DFT results

When Sr2Ca2Cu(PO4)3 (space group I-4) is calculated with r²SCAN, the bulk modulus is 77 GPa.
When D0a Cu3Al is calculated with r²SCAN+rVV10, the volume is 11.9 Å³ per atom.
We ran the study of a defect (r²SCAN, against HSE06's band edges) on lithium substituting for beryllium in Be2SiC2 (space group P42/nmc, No. 137) and found that its defect's formation energy in mid-gap, under the growth that favours it is 1.16 eV.
When Li2MgCl4 (space group Cmmm, No. 65) is calculated with r²SCAN+rVV10, the net moment is 0.00 μB per atom.
We ran an optimally tuned hybrid with spin-orbit coupling on Zn2GaSbN4 (space group Pmn21) and found that its calculated band gap is 1.82 eV.
We ran r²SCAN+U on Ca8PbCu7F32 (space group Cmmm) and found that its bulk modulus is 78 GPa.
We ran r²SCAN on LaSi (space group Cmcm, No. 63) and found that its volume is 25.8 Å³ per atom. In the lab, LaSi (Pnma) shows a volume of 25.16 Å³/atom (diffraction).
When Ca2CuMoO6 (space group P-1, No. 2) is calculated with r²SCAN+U, the net moment is 0.00 μB per atom.
When the (102) Ni2GeSe surface (space group Pmma, No. 51) is calculated with r²SCAN+rVV10, the surface energy is 0.92 J/m².
When Cs3Ga13As10 (space group R-3, No. 148) is calculated with r²SCAN+rVV10, the energy above competing phases is 36 meV/atom and the cohesive energy is 3.19 eV/atom.
When K2ZnZrSe4 (space group Cm, No. 8) is calculated with DD-r²SCANH with spin-orbit coupling, the excess of the least direct gap over the band gap by DD-r2SCANH is 0.00 eV.
We ran r²SCAN+U on LiNi2MnO4 (space group Cmmm, No. 65) and found that its largest atomic moment is 3.36 μB, its magnetisation is 0.00 T and its lead of parallel spins over the best other order is -92 meV per magnetic atom.